DFT results

## C4H15NO12Si5 (space group P21, #4)
r²SCAN+rVV10 results
volume: 9.4 Å³ per atom

## CeS3 (space group Cmcm, #63)
r²SCAN+rVV10 results
volume: 24.9 Å³ per atom

## TlCaP3O9 (space group P-6c2, #188)
r2SCAN results
volume: 15.5 Å³ per atom

## NbV4B6 (space group Cmmm, #65)
r2SCAN results
volume: 9.1 Å³ per atom

## MgVSiO5 (space group P1, #1)
r²SCAN+U results
volume: 10.3 Å³ per atom

## PaCmO4 (space group R-3m, #166)
r2SCAN results
volume: 13.6 Å³ per atom

## ordered Mg0.75Cd0.25Po (space group P-43m, #215)
r²SCAN+rVV10 results
volume: 36.7 Å³ per atom

## LaRhPdAu (space group Pmmm, #47)
r2SCAN results
volume: 18.8 Å³ per atom

## Cs3V2Cl9 (space group P63/mmc, #194)
r²SCAN+U+rVV10 results
volume: 28.4 Å³ per atom

## YTiGe (space group P4/nmm, #129)
r2SCAN results
volume: 21.1 Å³ per atom
measured: volume = 20.85 Å³/atom (diffraction)

## ZnGe2F6 (space group C2/c, #15)
r2SCAN results
volume: 14.8 Å³ per atom

## Rb2K2V2O7 (space group C2/m, #12)
r2SCAN results
volume: 18.6 Å³ per atom